{"compound": "B2PSb", "space_group": "P-4m2", "system": "at 6 gigapascals", "method": "rSCAN", "mean atomic volume [Å³/atom]": 14.0}
{"compound": "TiHfCN", "space_group": "P4/mmm", "method": "r2SCAN", "mean atomic volume [Å³/atom]": 11.0}
{"compound": "LaSn2Pb", "space_group": "P4/mmm", "method": "LDA", "mean atomic volume [Å³/atom]": 26.6}
{"compound": "AgCuAl2", "space_group": "P4/mmm", "method": "PBE", "mean atomic volume [Å³/atom]": 15.3}
{"compound": "ordered In0.75Al0.25As", "space_group": "P-4m2", "method": "PBEsol", "mean atomic volume [Å³/atom]": 26.8}
{"compound": "cubic LaH2", "system": "at 10 gigapascals", "method": "LDA", "mean atomic volume [Å³/atom]": 12.7, "measured": "LaH2 (Fm-3m) at ambient pressure: volume 15.17 Å³/atom (diffraction)"}
{"compound": "wurtzite AlN", "space_group": "P63mc", "system": "+2.4% biaxial strain in the (0001) plane", "method": "WC", "mean atomic volume [Å³/atom]": 10.9, "measured": "unstrained AlN (P63mc): volume 10.43 Å³/atom (diffraction)"}
{"compound": "Sc2GaN3", "space_group": "I4/mmm", "method": "PBEsol", "mean atomic volume [Å³/atom]": 10.7}
{"compound": "NaCl-type NaI", "system": "at 1 gigapascals", "method": "PBE", "mean atomic volume [Å³/atom]": 32.9, "measured": "NaI (Fm-3m) at ambient pressure: volume 33.90 Å³/atom (diffraction)"}
{"compound": "Zn2SiO4", "space_group": "Fd-3m", "method": "PBEsol", "mean atomic volume [Å³/atom]": 9.7, "measured": "Zn2SiO4 (R-3): volume 12.42 Å³/atom (diffraction)"}
{"compound": "ordered Si0.5Sn0.5", "space_group": "P-6m2", "system": "+2.25% (0001) biaxial strain", "method": "PBE", "mean atomic volume [Å³/atom]": 28.9}
{"compound": "Al3AsSb2", "space_group": "P3m1", "method": "PET-OMAD-S (machine-learned potential)", "mean atomic volume [Å³/atom]": 27.0}
{"compound": "Cs2GeCl6", "space_group": "Fm-3m", "method": "PBE", "mean atomic volume [Å³/atom]": 33.5, "measured": "volume 29.56 Å³/atom (diffraction)"}
{"compound": "CoNiAl2", "space_group": "P4/mmm", "method": "SevenNet-0 (machine-learned potential)", "mean atomic volume [Å³/atom]": 11.8}
{"compound": "CaGa4", "space_group": "Fmmm", "method": "PET-OMAD-S (machine-learned potential)", "mean atomic volume [Å³/atom]": 19.6}
{"compound": "BN", "space_group": "Fmm2", "system": "+3% (010) biaxial strain", "method": "GFN1-xTB (tight binding)", "mean atomic volume [Å³/atom]": 9.8, "measured": "unstrained BN (F-43m): volume 5.91 Å³/atom (diffraction)"}
{"compound": "AlB2-type VB2", "space_group": "P6/mmm", "method": "PBEsol", "mean atomic volume [Å³/atom]": 7.7, "measured": "volume 7.93 Å³/atom (295 K, diffraction)"}
{"compound": "ordered CdTe0.75S0.25", "space_group": "P-43m", "method": "SCAN", "mean atomic volume [Å³/atom]": 32.3}
{"compound": "AlB2-type NbB2", "space_group": "P6/mmm", "system": "at 6 gigapascals", "method": "PBEsol", "mean atomic volume [Å³/atom]": 8.9}
{"compound": "CdO", "space_group": "Fm-3m", "system": "at 6 gigapascals", "method": "PET-OMAD-S (machine-learned potential)", "mean atomic volume [Å³/atom]": 12.5, "measured": "CdO (Fm-3m) at ambient pressure: volume 12.94 Å³/atom (diffraction)"}
{"compound": "rocksalt ScSb", "space_group": "Fm-3m", "method": "MACE-MPA-0 (machine-learned potential)", "mean atomic volume [Å³/atom]": 25.6, "measured": "volume 25.14 Å³/atom (diffraction)"}
{"compound": "rock-salt ScS", "space_group": "Fm-3m", "system": "+0.75% uniaxial strain along [110]", "method": "PBEsol", "mean atomic volume [Å³/atom]": 17.1, "measured": "unstrained ScS (Fm-3m): volume 17.23 Å³/atom (diffraction)"}
{"compound": "ordered Cd0.5Zn0.5S", "space_group": "R3m", "method": "LDA", "mean atomic volume [Å³/atom]": 21.0}
{"compound": "zincblende BeTe", "system": "-2% uniaxial deformation along [111]", "method": "GFN1-xTB (tight binding)", "mean atomic volume [Å³/atom]": 21.1}